Al1 Cu1 In1 Li1 Te4 [I4̄], +2% [110] uniaxial strain by HSEsol → theoretical band gap 2.00 eV
Ga5Al3As8 [P3m1] by r2SCAN (remark: without LO-TO splitting) → highest zone-center phonon 387 cm-1
Cd1 S2 Se3 Zn4 [R3m] by LDA → volume 21.5 Å³/atom
Ru2GaAl [Fm-3m], on the lattice of Co2GaAl by LDA → density of states within about 0.2 eV of the Fermi level 0.635 states/eV per atom, mean Fermi velocity 6.161 10⁵ m/s
AgGaSe2 [P-4m2], +1.6% uniaxial strain along [110] by LAK → theoretical smallest direct gap 0.547 eV [experimental value: unstrained AgGaSe2 (I-42d): band gap = 1.83 eV (direct)]
Ga2AlN3 [I-4m2], +1.6% uniaxial strain along [110] by LC-ωPBE → theoretical band gap 9.20 eV [experimental value: Ga2AlN3 (alloy, P63mc): band gap = 4.09 eV (film, photoluminescence peak)]
Ga1 Sn2 Ti6 [P6̄2m] by r2SCAN → lattice constant a 7.264 Å, lattice constant c 3.575 Å, density 6.042 g/cm³, mean distance to the nearest neighbour 2.688 Å
O6 Os1 Sr2 [P3̄] by HSE06 → theoretical band gap 2.01 eV